| compound | space group | case | expt. | theory | calculated E_gap [eV] |
|---|---|---|---|---|---|
| L12 Pd₃Sn | - | (001) plane strained biaxially by -3%, remaining dimensions unchanged | - | DFT (r2SCAN) | 0.00 |
| monoclinic VMoSiGe₃ | Cm, #8 | - | - | DFT (LDA) | 0.00 |
| CaBiAsO6 | P312 | - | - | vdW-DF | 1.88 |
| NiPd5Si3 | I-4m2 | -1% uniaxial strain along [100] | - | hybrid DFT (HSE06) | 0.00 |
| tetragonal Co₄Cu₃ | I4/mmm, #139 | in the unit cell of Co₄Pt₃ | - | PBEsol+DMFT | 0.00 |
| monoclinic Sn₂SeTe | Cm, #8 | under uniaxial strain of +0.5% in the [100] direction | - | MS0 | 0.28 |
| trigonal Cs₂NiTeO₆ | P3̄m1, #164 | 16 GPa | - | DFT-PBEsol | 1.31 |
| Cu3Au-type Ni₃Sn | - | under uniaxial strain of +2.4% in the [001] direction | unstrained Ni3Sn (P63/mmc): band gap = 0 eV (a metal, no gap) | hybrid DFT (HSE06) | 0.00 |
| monoclinic NbWS₂Se₂ | Pm, #6 | under biaxial strain of -0.8% in the (001) plane | - | DFT (LDA) | 0.00 |
| tetragonal Cu₃FeS₄ | I4̄2m, #121 | - | - | HISS | 0.00 |
| triclinic C₈H₆N₂O₂S₄ | P1̄, #2 | 3 GPa | - | HSE06+D3 | 1.56 |
| tetragonal CoGaAl | P4₂/mmc, #131 | under uniaxial strain of +3% in the [001] direction | - | M06-SX | 0.00 |